ordered Mg0.5Zn0.5O (space group Cm, #8) was studied in PBEsol+D3, where its mean electron effective mass equals 0.26 electron masses. MoFe2AuN (space group P4/mmm, #123) was studied in PET-OMat-S (machine-learned potential), where its lowest optical phonon at the zone centre (negative if imaginary) equals 93.69 cm⁻¹. Within HSE06, dicobalt boride (space group I4/mcm, #140) (-0.5% strain applied along the [110] axis) is found to have a calculated band gap of 0.0 eV. When unstrained Co2B (I4/mcm) is measured, the band gap is 0 eV (a metal, no gap). Within PBEsol+DMFT, MoSn3S2Se6 (space group P3m1, #156) is found to have a largest lasting moment of a d shell in the paramagnet of 1.052 μB, a largest instantaneous moment of a d shell of 2.112 μB and a mass enhancement of the quasiparticles of 1.950. AlRuNi2C (space group P4/mmm) was studied in r²SCAN, where its density of states within about 0.2 eV of the Fermi level equals 0.466 states/eV per atom. Within r²SCAN, TaZr2C (space group Cmmm) is found to have a formation energy of -0.4 eV per atom. MgTaRuPt (space group F-43m, #216) was studied in LDA, where its volume equals 15 Å³ per atom. silicon tetrabromide (space group I-43m, #217) was studied in r2SCAN+D3(BJ), where its mean electron effective mass equals 1.19 electron masses. Within MACE-MPA-0 (machine-learned potential), Hf2MnNi2 (space group Immm, #71) is found to have a volume of 16 Å³ per atom. Within SevenNet-0 (machine-learned potential), Ir3AgCu4 (space group Cm, #8) is found to have a bulk modulus of 182 GPa. Within BEEF-vdW, Zn7S3Te4 (space group R3m, #160) (remark: doubtful: it includes the strain energy of another functional's geometry) is found to have a formation energy of -0.6 eV per atom. Within HSE06, K2NaAg3C6 (space group C2/m, #12) is found to have a volume of 23 Å³ per atom. C42H24N16Se2 (space group P-1) was studied in r2SCAN+D3(BJ), where its formation energy equals 0.1 eV per atom. Within r2SCAN+D3(BJ), laitakarite (Bi4Se3) (space group R-3m, #166) (-1.2% strain applied along the [11-20] axis) is found to have a lattice constant a of 4.266 Å, a lattice constant c of 41.04 Å, a density of 8.328 g/cm³, a mean distance to the nearest neighbour of 2.939 Å, a shortest distance from Bi to its first shell of neighbours of 2.876 Å and a longest distance from Bi to its first shell of neighbours of 3.084 Å. In the lab, unstrained Bi4Se3 (R-3m) shows a = 4.27, c = 39.9 Å (single crystal). Au2SiO3 (space group P21/m) was studied in LDA (remark: doubtful), where its hole mass (harmonic mean over directions) equals 1.289 m_e. Within PBEsol, AgFeP (space group P4/nmm, #129) (at 1.5 GPa) is found to have a volume of 13 Å³ per atom. Hf6Sn2As (space group P-62m) was studied in PBEsol, where its density of states within about 0.2 eV of the Fermi level equals 0.432 states/eV per atom. alpha-PbO2-type germanium dioxide was studied in evGW@r2SCAN, where its calculated band gap equals 5.2 eV. Measurements on GeO2 (rutile, P42/mnm) find a band gap of 4.68 eV. RuPdGe2Si2 (space group R-3m, #166) (constrained to the RuNiGe2Si2 lattice) was studied in PBEsol, where its density of states within about 0.2 eV of the Fermi level equals 0.366 states/eV per atom. Mg6Rh2Pt (space group P-3m1) (+2% biaxial strain in the (0001) plane) was studied in r²SCAN, where its lattice constant a equals 4.596 Å, its lattice constant c equals 8.404 Å, its density equals 5.904 g/cm³, its mean distance to the nearest neighbour equals 2.662 Å, its shortest distance from Pt to its first shell of neighbours equals 2.534 Å and its longest distance from Pt to its first shell of neighbours equals 2.761 Å. Zr3Mo3Ge2Si (space group P-62m, #189) was studied in r²SCAN, where its formation energy equals -0.6 eV per atom. Mg2Pt4B (space group Cmmm) (-1% biaxial strain in the (001) plane) was studied in r2SCAN+SOC, where its density of states within about 0.2 eV of the Fermi level equals 0.286 states/eV per atom. AuCu5 (space group P-62m) was studied in PBEsol, where its density of states within about 0.2 eV of the Fermi level equals 0.315 states/eV per atom. ordered PbS0.5Te0.5 (space group Amm2, #38) was studied in HSE06, where its calculated band gap equals 0.6 eV. delta-SnAu (space group P63/mmc) was studied in PET-OMat-S (machine-learned potential), where its elastic constant C44 equals 20.49 GPa, its Poisson's ratio (Hill average) equals 0.369, its longitudinal speed of sound in a polycrystal equals 2.902 km/s, its transverse speed of sound in a polycrystal equals 1.323 km/s and its elastic Debye temperature equals 154.2 K. Experimentally, it has a Poisson's ratio of 0.3 (δ, polycrystal, resonance). Within DSH, Ba2PbO2S2 (space group P21/m) is found to have a calculated band gap of 2.9 eV. Pb4Zn2Se5Te (space group P3m1) was studied in BEEF-vdW, where its hole mass (harmonic mean over directions) equals 0.741 m_e. C10H6Tl2F4N4 (space group C2/m, #12) (at 1 GPa) was studied in GLLB-SC, where its calculated band gap equals 2.7 eV. Within PBEsol, Zn4N (space group Pm-3m, #221) is found to have a lattice constant a of 4.102 Å, a density of 6.628 g/cm³ and a mean distance to the nearest neighbour of 2.221 Å. In2GaBP4 (space group I-42m, #121) was studied in PBEsol, where its elastic constant C33 equals 142.6 GPa, its elastic constant C44 equals 60.70 GPa, its Poisson's ratio (Hill average) equals 0.267, its Vickers hardness (empirical estimate) equals 7.228 GPa, its longitudinal speed of sound in a polycrystal equals 5.774 km/s and its transverse speed of sound in a polycrystal equals 3.255 km/s. VTaFe4 (space group F-43m, #216) was studied in PBEsol (remark: doubtful), where its lowest optical phonon at the zone centre (negative if imaginary) equals 124.5 cm⁻¹. Within r²SCAN, CaGe2O5 (space group P-1, #2) (at 3 GPa) is found to have a volume of 11 Å³ per atom. Experimentally, CaGe2O5 (P-1) at ambient pressure has a volume of 11.35 Å³/atom (diffraction).